Computed values

According to PET-OMat-S (machine-learned potential), AuAsO2 (R-3m) has a Hill-averaged shear modulus GH of 22.28 GPa, a Young's modulus (Voigt–Reuss–Hill average) of 62.39 GPa, a stiffness matrix element C11 of 123.6 GPa, a stiffness matrix element C12 of 61.65 GPa, a stiffness matrix element C13 of 101.0 GPa and a stiffness matrix element C33 of 270.3 GPa.
At the PBE+U level, Gd2Co3Sn5 (Ibam) shows a volume of 20.7 Å3/atom.
At the PBE0@PBE level, GaAlPAs (Pmm2) (ε_[010] = -1.6%, uniaxial) shows a calculated band gap of 2.38 eV.
According to TPSS, an atomically thin sheet of SnS2 (under an in-plane biaxial strain of +2%) has a hole conductivity effective mass (directional harmonic mean) of 0.515 m_e, an elastic strain energy of 7.047 meV/atom and an average in-plane stress (tensile positive) of 1.587 N/m.
At the HSE level, an atomically thin sheet of ordered W0.5Mo0.5S2 (+2% in-plane uniaxial strain perpendicular to the shortest lattice vector) shows an ionization potential of 6.25 eV.
At the GGA-PBE level, Cd2Sn4S3Se3 (P2/m) (remark: doubtful: the gap is so narrow that the bands may be crossed or inverted) shows a calculated Eg^dir of 0.061 eV.
At the GGA-PBEsol level, Ge2BiSb3S8 (C222) shows a volume of 22.9 Å3/atom.
According to PET-OMat-S (machine-learned potential), WC-type NbN (P-6m2) ([1-100]–[11-20] shear strain: +2.4%) (remark: without LO-TO splitting) has a highest Γ-point phonon frequency of 531 cm^-1.
At the GGA-PBE level, Ca2TiSnO6 (Pmm2) shows an average electron effective mass of 1.31 m_e.
At the SevenNet-0 (machine-learned potential) level, B2 ZrOs shows a volume of 17.9 Å3/atom. Experimentally, ZrOs (Pm-3m) has a volume of 17.37 Å³/atom (diffraction).
According to RPBE, Si (I4/mmm) (initial space group I4/mmm) (remark: doubtful: it includes the strain energy of another functional's geometry) has an energy difference ΔE relative to the diamond-type (A4) structure of 610.2 meV/atom.
At the GGA-PBE level, a sheet of CuI shows a CBM depth below vacuum of 2.71 eV.
According to GGA-PBE, La2YLuO6 (Pm) (-2.4% uniaxial strain along [010]) has a volume of 15.0 Å3/atom.
At the PW91 level, Mn3SnN (R-3m) (+2.4% biaxial strain in the (0001) plane) shows a calculated band gap of 0.00 eV.
At the rev-vdW-DF2 level, B2NAs (Pmm2) shows an a of 2.911 Å, a c-axis lattice parameter of 5.214 Å, a crystal density of 3.384 g/cm^3 and a mean nearest-neighbor separation of 1.589 Å.
According to SCAN, chalcopyrite CuGaSe2 has a calculated Eg^dir of 0.401 eV. Measurements on it find a band gap of 1.68 eV (bulk).
At the GGA-PBE level, La2AlLuO6 (Pm) ((001) biaxial strain, ε = +0.8%) shows an a of 5.910 Å, a lattice parameter b of 3.888 Å, a c-axis lattice parameter of 7.817 Å, a crystal density of 5.688 g/cm^3, a mean nearest-neighbor separation of 2.033 Å and a minimum first-shell distance around La of 2.333 Å.
According to RPBE, LuNi2B2C (I4/mmm) has a mean density of states in a window of roughly ±0.2 eV centred on EF of 0.516 states/eV per atom.
According to PET-OMat-S (machine-learned potential), In2GaYN4 (Cm) has a ΔEf of -0.43 eV atom⁻¹.
According to GGA-PBEsol, Al2InGaO6 (R3) (+1.6% [11-20] uniaxial strain, lateral dimensions fixed) (remark: doubtful) has a hole conductivity effective mass (directional harmonic mean) of 1.676 m_e.
At the HSE06@PBE level, InAlPAs (R3m) ((10-10) biaxial strain, ε = +2%) shows a calculated Eg^dir of 1.138 eV.
At the r²SCAN level, Hf3TiAl2C2 (P3m1) shows an a of 3.216 Å, a c-axis lattice parameter of 14.17 Å, a crystal density of 8.652 g/cm^3, a mean nearest-neighbor separation of 2.398 Å, a minimum first-shell distance around Hf of 2.241 Å and a longest Hf bond length in the first coordination shell of 2.249 Å.
According to r²SCAN+rVV10, NiBr2 (R-3m) ((0001) biaxial strain, ε = +2.4%) has a volume of 24.2 Å3/atom. Measurements on unstrained NiBr2 (R-3m) find a volume of 24.21 Å³/atom (diffraction).
At the GGA-PBEsol level, MgZr2As3Cl (P4/mmm) (remark: without LO-TO splitting) shows a highest Γ-point phonon frequency of 268 cm^-1.